Computed values

We ran DFT (r2SCAN) on Ca$_6$AlSbO$_2$ (P4/mmm, tetragonal) and found that its magnetic moment is 0.00 μB/atom.

We ran PET-MAD corrected by r2SCAN, by classical dynamics on BiHg$_2$F$_7$ (Cc, monoclinic) (element: F, temperature: 800, vacancies: 0) and found that its log10 tracer self-diffusion coefficient of fluorine at 800 K with no defects introduced (DFT-corrected force-field MD, value or upper bound) is -5.14 cm²/s, its log₁₀ σ_F (ionic, 800 K, perfect crystal, value or upper limit) is 0.26 log₁₀ of S/cm and its F diffusion activation energy E$_a$ (pristine crystal, MD with a DFT-corrected MLIP) is 0.36 eV.

When HfSnO4 (Pmmm) is calculated with r2SCAN+rVV10, the m$_h$* along the heaviest direction is 2.01 m_0, the energy separation to the next band at the valence band maximum is 0.50 eV, the minimum interband spacing to the next-higher band over near-edge electron states is 1.67 eV and the smallest energy separation to the next band among states near the valence band maximum is 0.40 eV.

We ran our DFT code (r2SCAN) on P-doped (10^17 cm⁻³) ZnTe alloyed with 15% CdTe and grown at 1000 °C with an anion share of 0 (remark: in holes, at the solubility limit) and found that its log10 of the maximum achievable doping in cm⁻³ is 20.29.

We ran r2SCAN+rVV10 on MoO3 (Ama2) and found that its atomic volume is 12.4 Å^3/atom. Experimentally, MoO3 (Pnma) has a volume of 12.69 Å³/atom (diffraction).

We ran DFT (r2SCAN) on KVO$_2$(OH)$_2$ (P2$_1$2$_1$2$_1$, orthorhombic) and found that its energy gain on self-trapping of an excess electron is 1.61 eV, its self-trapped electron level depth is 3.54 eV and its E$_{CBM}$ − E$_{level}$ for an electron self-trapped on vanadium is 3.54 eV.

When the (0001) surface of NaLi2BiCl6 (R-3) (against: GaAs) is calculated with HSE06, with the vacuum from r2SCAN+rVV10, the ionization energy (HSE06) is 7.68 eV and the EA (HSE06) is 2.71 eV.

When the (001) surface plane of CsNb$_2$Se$_4$ (Pmm2, orthorhombic) is calculated with DFT (r2SCAN), the E$_{surf}$ is 0.56 J/m2.

When Rb$_2$SnCl$_6$ (Fm$\bar{3}$m, cubic) is calculated with r2SCAN+rVV10, the atomic volume is 27.9 Å^3/atom. Experimentally, it has a volume of 28.94 Å³/atom (diffraction).

We ran DFT (r2SCAN) on RaPaN$_2$ (R$\bar{3}$m, rhombohedral) and found that its crystal density is 10.52 g cm⁻³, its cohesive energy is 5.72 eV per atom and its Fermi-level density of states is 0.445 per eV per atom.

We ran r2SCAN+rVV10 on AlSbO$_4$ (R32, rhombohedral) and found that its energy separation to the next band at the valence band maximum is 0.02 eV, its minimum interband spacing to the next-higher band over near-edge electron states is 1.14 eV and its smallest energy separation to the next band among states near the valence band maximum is 0.00 eV.

When Li2TiS2 (P-3m1) is calculated with DFT (r2SCAN), the calculated E$_g$ is 0.47 eV.

When ZnBeTe2 (P-4m2) is calculated with DFT (r2SCAN), the heat of formation is -0.50 eV per atom.

We ran DFT (r2SCAN) on the (110) surface plane of RhCuGa$_2$ (Cmme, orthorhombic) and found that its work function Φ is 4.73 eV.

We ran DFT (PBE) on GdBC (P$\bar{6}$m2, hexagonal) and found that its crystal density is 9.15 g cm⁻³, its energy relative to competing phases is 169 meV/atom, its cohesive energy is 6.20 eV per atom and its Fermi-level density of states is 0.18 per eV per atom.

We ran our DFT code (PBEsol) on the (001) surface of silicon after addition of 2 B and 4 H (geometry 707014) and found that its E − E$_{initial}$ is -1.64 eV.

We ran VASP (PBEsol with hybrid band edges) on SnSe, doped with 10^18.8 cm⁻³ Na, grown at 400 °C with anion share 1 (remark: in holes, at the solubility limit) and found that its log10 of the maximum achievable doping in cm⁻³ is 19.78.

We ran r2SCAN+rVV10 on Zn3Te2Br2 (P-4m2) and found that its magnetic moment is 0.00 μB/atom.

When TlY$_2$F$_7$ (Cmmm, orthorhombic) is calculated with DFT (r2SCAN), the heat of formation is -3.94 eV per atom.

We ran r2SCAN+rVV10 on GaZrTe (P4/nmm, tetragonal) and found that its crystal density is 7.35 g cm⁻³, its energy relative to competing phases is 64 meV/atom, its cohesive energy is 4.64 eV per atom and its Fermi-level density of states is 0.42 per eV per atom.

We ran DFT (PBE) on Ba$_2$Pt (R$\bar{3}$m, rhombohedral) and found that its heat of formation is -0.67 eV per atom.

We ran r2SCAN+rVV10 on ε-TaN (P$\bar{6}$2m, hexagonal) and found that its heat of formation is -1.43 eV per atom. As measured, TaN (phase not stated) has a formation enthalpy of -252.3 kJ/mol (298 K).

When the (100) surface of Ni2ZrAl (Fm-3m) (no spin) is calculated with DFT (r2SCAN), the E$_{surf}$ is 2.29 J/m2.

When the (201) surface plane of Ca$_2$Au$_2$Pb (P4/mbm, tetragonal) is calculated with DFT (PBE), the work function Φ is 3.30 eV.